First-principles data

Q: What does PET-OMat-S (machine-learned potential) give for orthorhombic Fe4CoPt2Ni [Amm2] (strained +5.4% in shear between [001] and [010])?
A: The strain-induced change in total energy is 13.23 meV atom⁻¹ and the shear stress is 6.660 GPa.

Q: What does r2SCAN give for hexagonal-diamond Ge [P63/mmc] (+4.5% shear strain between [1-100] and [0001])?
A: The strain-induced change in total energy is 6.424 meV atom⁻¹ and the shear stress is 1.973 GPa.

Task: estimate the PBE result for orthorhombic In4PAs3 [Cmm2] (under biaxial strain of +1.2% in the (100) plane).
Answer: strain-induced change in total energy 2.370 meV atom⁻¹ and average in-plane stress (tensile positive) 1.138 GPa

Q: What does MACE-MPA-0 (machine-learned potential) give for trigonal FePtNi [P3m1] (under biaxial strain of +1.6% in the (11-20) plane)?
A: The volume per atom is 13.5 Å³/atom.

Q: What does PBEsol give for monoclinic Ga8P3As5 [P2] (uniaxial strain ∥ [100]: -2.25%)?
A: The directional harmonic mean hole mass ⟨1/mh*⟩⁻¹ is 0.132 mₑ, the strain-induced change in total energy is 4.522 meV atom⁻¹ and the uniaxial tensile stress (negative in compression) is -2.904 GPa.

Q: What does PBEsol give for SnGe4SeTe4 [Cm]?
A: The volume per atom is 26.1 Å³/atom.

Task: estimate the PBEsol result for zinc-blende ZnS (uniaxial strain ∥ [111]: -0.75%).
Answer: ε(0) 8.9
Experiment gives unstrained ZnS (cubic, F-43m) a static permittivity of 8.4.

Task: estimate the HSEsol result for a sheet of MoWS4 (+1.5% uniaxial strain in its plane, at right angles to a shortest lattice vector).
Answer: computed minimum direct band gap 2.202 eV

Q: What does PBE+D3(BJ) give for NbW3Se8 [Imm2] (+3% shear strain between [001] and [010])?
A: The average nearest-neighbor distance is 2.541 Å, the minimum first-shell distance around Se is 2.530 Å and the longest Se–neighbour distance in the first coordination sphere is 2.586 Å.

Q: What does PBEsol give for monoclinic Sc5YN6 [C2/m] (remark: without LO-TO splitting)?
A: The maximum zone-center phonon frequency (no LO-TO splitting) is 645 cm⁻¹.

Task: estimate the PBE result for PtNiAl2 [P21].
Answer: volume per atom 13.7 Å³/atom

Task: estimate the PBE result for trigonal B2NP [P3m1].
Answer: computed minimum direct band gap 0.920 eV

Task: estimate the MACE-MPA-0 (machine-learned potential) result for orthorhombic NaLiTa2O6 [Amm2].
Answer: volume per atom 12.7 Å³/atom

Task: estimate the LAK result for Al2NP [R3m] (remark: doubtful: the gap is so narrow that the bands may be crossed or inverted).
Answer: computed minimum direct band gap 0.117 eV

Task: estimate the PBEsol result for tetragonal CdHgZn2Te4 [I-4] (uniaxial strain ∥ [110]: +0.75%).
Answer: strain-induced change in total energy 0.250 meV atom⁻¹ and uniaxial tensile stress (negative in compression) 0.384 GPa

Q: What does rev-vdW-DF2 give for GeMnO3 [R-3] (on the lattice of GeTiO3)?
A: The computed bandgap energy is 0.41 eV.

Task: estimate the PBE result for Fe2CoPd5 [P4/mmm].
Answer: D(E) averaged from about 0.2 eV below to about 0.2 eV above EF 0.655 states/eV per atom, spin polarization ratio near the Fermi energy -54.12 % and largest atomic spin magnetic moment 3.079 μ_B

Q: What does WC give for orthorhombic Nb3CN2 [Pmmn]?
A: The D(E) averaged from about 0.4 eV below to about 0.4 eV above EF is 0.456 states/eV per atom.

Q: What does PBE give for trigonal GaAlAsSb [P3m1]?
A: The cell length a is 4.227 Å, the cell parameter along the c axis is 20.74 Å, the ρ_calc is 4.554 g/cm3 and the average nearest-neighbor distance is 2.556 Å.

Task: estimate the GFN1-xTB (tight binding) result for monoclinic SnGe7 [Cm] (strained +2.25% in shear between [010] and [100]).
Answer: computed bandgap energy 0.00 eV
Experimentally, SnGe7 (alloy, Fd-3m) has a band gap of 0.46 eV (film, 295 K, photoluminescence peak).

Q: What does PBEsol give for tetragonal RbAgS [P4/nmm] (remark: doubtful)?
A: The ε(0) is 15.9.

Task: estimate the PBEsol result for orthorhombic HfZr3N4 [Cmmm] (under biaxial strain of -1.6% in the (010) plane).
Answer: volume per atom 11.4 Å³/atom

Task: estimate the r2SCAN result for GaAl2AsSb2 [P3m1] (-2.25% biaxial strain in the (0001) plane, other dimensions held).
Answer: computed minimum direct band gap 0.828 eV

Task: estimate the PBEsol result for monoclinic bismuth disulfide (BiS2) [C2/m] (uniaxial strain ∥ [100]: +0.8%).
Answer: cell length a 15.88 Å, lattice parameter b 3.980 Å, cell parameter along the c axis 11.23 Å, ρ_calc 6.511 g/cm3, average nearest-neighbor distance 2.455 Å and minimum first-shell distance around S 2.056 Å